compound & space group & case & experiment & theory & remark & result \\
\hline
SnGeSeTe & R3m & - & - & LDA & - & arithmetic mean of the Voigt and Reuss shear moduli 30.73 GPa; isotropic Young's modulus in the Voigt–Reuss–Hill (VRH) scheme 75.32 GPa; C$_{11}$ 102.6 GPa; C$_{12}$ 23.33 GPa \\
CaPb$_3$ intermetallic & Pm-3m & - & band gap = 0 eV (L1_2, a metal, no gap) & PBE & - & theoretical band-gap energy 0.0 eV \\
Zr$_3$CN$_2$ & I4/mmm & $\mathrm{V_{Zr}}^{0}$ defect (next to 4 C and 2 N), pure-element reservoirs, 30-atom supercell & - & PBE & - & E$_{form}$ 5.9 eV \\
Sc$_2$BiSbSe$_4$Te$_2$ & P1 & $\mathrm{S_{Te}}$ defect (next to 2 Bi and 1 Sb), 1/6 substitution & - & PBE+D3(BJ) & - & substitutional energy -0.4 eV \\
ordered Zr$_{0.25}$Ti$_{0.75}$Si$_2$ & Amm2 & $\mathrm{Ti_{Si}}^{0}$ defect (next to 4 Si, 2 Ti and 2 Zr), pure-element reservoirs, 36-atom supercell & - & vdW-DF-C09 & doubtful: it includes the strain energy of another functional's geometry & E$_{form}$ 1.3 eV \\
rutile-type RuO$_2$ & - & (001)-oriented surface, 10.8 Å thin film & - & r2SCAN & - & specific surface energy 2.0 J m-2 \\
PtNiGe2 & Pmc21 & (010) surface, 12.1 Å film & - & PBE & - & mean distance to the closest neighbouring atom 2.422 angstrom; slab thickness between the outermost nuclei 10.68 angstrom; shortest interatomic distance 2.397 angstrom \\
Li$_2$LuIn intermetallic & Fm-3m & $\mathrm{In_{Li}}^{0}$ defect, 32-atom host supercell & - & PBE & - & average DOS within approximately ±0.4 eV of the Fermi level 0.276 states/eV per atom \\
CuGaAl intermetallic & F-43m & - & - & PBE+D3 & - & average DOS within approximately ±0.4 eV of the Fermi level 0.279 states/eV per atom \\
CoAl & P63/mmc & In substituting for Al, 5.56% In & - & PBEsol & - & cell length a 2.699 angstrom; lattice constant c 7.683 angstrom; avg. dopant–NN distance (12 neighbors) 2.645 angstrom; volume change per atom 1.740 % \\
ordered CrOBr$_{0.75}$Cl$_{0.25}$ & - & atomically thin sheet & - & HSEsol & doubtful: it includes the strain energy of another functional's geometry & mixing enthalpy ΔH$_{mix}$ with respect to CrOBr and CrOCl in the same 2D structure -0.329 meV per atom \\
In2Ga3AlAs5P & P1 & - & - & PET-MAD-S 1.6+D3(BJ) (machine-learned potential) & - & heat of formation -0.4 eV per atom \\
ordered In$_{0.5}$Ga$_{0.5}$As & Pmn2$_1$ & (100)-oriented surface, 8.3 Å thin film & - & r2SCAN & - & ionization potential 5.4 eV \\
ordered In$_{0.5}$Ga$_{0.25}$Al$_{0.25}$N & P3m1 & (11-20)-oriented surface, 6.7 Å thin film & - & PBE & - & ionization potential 5.5 eV \\
rhombohedral Al$_4$C$_3$ & R-3m & (11-20)-oriented surface, 6.7 Å thin film & - & PBEsol & - & mean distance to the closest neighbouring atom 1.952 angstrom; slab thickness between the outermost nuclei 5.168 angstrom; shortest interatomic distance 1.923 angstrom \\
Pt$_2$InAs (platinum indium arsenide) & Pmn2$_1$ & (100)-oriented surface, 3.7 Å thin film & - & LDA & - & electron work function 4.6 eV \\
CrB-type CaSi & - & (001)-oriented surface, 3.9 Å thin film & - & RPBE & doubtful: it includes the strain energy of another functional's geometry & specific surface energy 0.7 J m-2 \\
fcc Cu & - & $\mathrm{V_{Cu}}^{0}$ defect, pure-element reservoirs, 27-atom supercell & Cu (fcc, Fm-3m): vacancy formation energy = 1.28 eV & PET-OMat-S (machine-learned potential) & - & E$_{form}$ 1.1 eV \\
ordered Zr$_{0.5}$Hf$_{0.5}$Se$_2$ & I-4m2 & (100)-oriented surface, 7.9 Å thin film & - & HSE06 & - & theoretical band-gap energy 1.1 eV \\
Cd3SSe2 & P-3m1 & Al substituting for Cd (next to 6 Se), 1 in 12 & - & SCAN & - & average DOS within approximately ±0.4 eV of the Fermi level 0.070 states/eV per atom \\
ordered Ga$_{0.5}$Al$_{1.5}$O$_3$ & R3 & $\mathrm{Zn_{Al}}$ defect (site 1 of 3), 1/12 substitution & - & r2SCAN & - & total spin magnetic moment of the cell 1 Bohr magnetons; maximum spin magnetic moment on a single atom 0.122 Bohr magnetons \\
ordered Al$_{0.5}$Ga$_{0.5}$CuO$_2$ & P-3m1 & $\mathrm{V_{Al}}^{0}$ defect, 32-atom host supercell & undoped Al0.5Ga0.5CuO2 (alloy, R-3m): band gap = 2.84 eV (optical absorption) & HSE03 & - & theoretical largest E$_g$ near the Fermi energy 1.226 eV; theoretical E$_{LUMO}$ − E$_{HOMO}$ 0.000 eV; total spin magnetic moment of the cell 3 Bohr magnetons; maximum spin magnetic moment on a single atom 0.260 Bohr magnetons \\
NbSe$_2$ (niobium selenide) & P6$_3$/mmc & - & a = 3.44, c = 25.24 Å (4H, phase reported at Nb excess x 0.05-0.17); NbSe2 (hexagonal, P63/mmc): density = 6.3 g/cm³ (298 K) & PBE+D3(BJ) & - & cell length a 3.422 angstrom; lattice constant c 24.25 angstrom; ρ 6.775 g/cc; mean distance to the closest neighbouring atom 2.594 angstrom; average spacing between neighboring layers 6.061 angstrom \\
InCl (indium chloride) & Cmcm & (100)-oriented surface, 6.4 Å thin film & - & PBEsol & - & ionization potential 5.1 eV \\